compound	symmetry	system	theory	remark	result	measured
sodium monouranate (Na2UO4)	Pbca	-	the RPA on the volume (on PBEsol's orbitals)	-	RPA equilibrium volume 14.54 Å³/atom	Na2UO4 (Pccn): volume 14.49 Å³/atom (diffraction)
LiCa4B3N6	Im-3m	(310)-oriented surface	r2SCAN	-	surface energy 1.43 J/m²	-
Hf4C2O	C2/m	-	r2SCAN	-	shear elastic modulus 121 GPa; elastic modulus 300 GPa	-
cobalt oxyfluoride (CoOF)	Pmn2_1	-	r2SCAN+U	-	magnetic moment 0.00 μB/atom	-
Rb12Au5Bi	Immm	-	r2SCAN	-	density 4.50 g/cm^3; decomposition energy ΔE_d (compound minus competing phases) 41 meV/atom; atomization energy per atom 1.83 eV/atom; N(E_F) 0.35 per eV per atom	-
AcBi3S6	P2_1/m	(20-1)-oriented surface	r2SCAN+rVV10	perhaps lowered by a distortion	surface energy 0.49 J/m²	-
BaZnPF	P4/nmm	-	AFQMC on the volume (with the RPA's size correction)	-	B_0 (AFQMC) 60.6 GPa; volume from auxiliary-field quantum Monte Carlo 20.23 Å³/atom; relative AFQMC correction to the equilibrium volume -0.6 %	volume 20.42 Å³/atom (293 K, diffraction)
MoTe	P6_3/m	-	r2SCAN	-	magnetic moment 0.00 μB/atom	-
BaCa2P2	P-3m1	-	r2SCAN+rVV10	-	V/N 30.5 Å³/atom	-
Mn6Co6Ga3Ge	R3m	-	r2SCAN	-	bulk modulus 146 GPa	-
NdCu3Fe4O12	Im-3	-	r2SCAN+U+rVV10	-	bulk modulus 213 GPa	-
zinc-blende cadmium selenide	F-43m	(331)-oriented surface	r2SCAN+rVV10	may be polar	surface energy 0.64 J/m²	-
black zinc diphosphide	-	-	r2SCAN	-	V/N 19.6 Å³/atom	ZnP2 (P43212): volume 19.82 Å³/atom (diffraction)
YbSn	P4/mmm	-	r2SCAN+rVV10	-	V/N 25.9 Å³/atom	volume 27.06 Å³/atom (diffraction)
Sr3TlN	P63/mmc	-	r2SCAN+rVV10	-	E_form -0.64 eV/atom	-
Ti2ZnN	P63/mmc	-	PBEsol	-	V/N 12.8 Å³/atom	-
NbNiSi	Pnma	-	PBEsol+DMFT at 600 K with a fixed double counting, paramagnetic	-	paramagnetic DMFT band gap 0.0 eV; m*/m_band (DMFT) 1.18; DMFT-calculated electronic heat capacity coefficient per f.u. 5.3 mJ/(mol K²); max. local √⟨m_z²⟩ (DMFT) 1.72 Bohr magnetons; maximum persistent local magnetic moment along one axis in the paramagnetic state (DMFT) 0.10 Bohr magnetons	-
ordered GaSb0.25As0.75	P-43m	-	r2SCAN	-	bulk modulus 66 GPa	-
Li6MgI8	Fm-3m	-	r2SCAN	-	magnetic moment 0.00 μB/atom	-
chalcopyrite NaPN2	-	(110)-oriented surface	r2SCAN	-	surface energy 1.55 J/m²	-
ilmenite-type CuVO3	R-3	-	r2SCAN+rVV10	-	shear elastic modulus 44 GPa; elastic modulus 122 GPa	-
Na2TeO4	Pbcn	-	r2SCAN	-	bulk modulus 73 GPa	-
MgAl2GeN4	I-42m	-	HSE06	-	computed E_g (direct) 4.71 eV	-
BaS2	C2/c	-	HSE06	-	computed E_g (direct) 2.75 eV	-
La4Zn2O	Pbam	-	r2SCAN	the magnetic order is undecided	max. atomic moment 0.09 Bohr magnetons; saturation magnetic polarisation J_s 0.00 T; magnitude of the spin polarisation P at the Fermi energy 5 %; magnetic energy difference ΔE = E_other − E_FM (lowest-energy other order) -13 meV per magnetic atom	-
Ca3FeRhO6	R-3c	(11-20)-oriented surface	r2SCAN	-	VBM depth below vacuum 3.09 eV	-
iron(III) niobate (FeNbO4)	I4_1md	-	r2SCAN+U	-	weak ferromagnetic magnetization μ_0M 0 mT	-
FeGa6Ge2	P-62m	transition: Néel	r2SCAN disordered spins	-	mean-field Néel temperature T_N from disordered spin configurations 402 K	-
indium(III) telluride (In2Te3)	Imm2	-	HSE06	-	computed E_g (direct) 0.98 eV	In2Te3 (F-43m): smallest direct gap 1.14 eV (298 K)
beta-potassium silanide	-	-	diffusion Monte Carlo on cohesion (with LDA's fixed nodes, against r2SCAN+rVV10)	-	change in cohesive energy on going from DFT to diffusion QMC -0.03 eV/atom	-
Bi5ScO9	Cm	-	G0W0 with spin-orbit coupling	-	computed bandgap energy 2.41 eV	-
tiemannite (mercury selenide)	-	-	r2SCAN	-	magnetic moment 0.00 μB/atom	-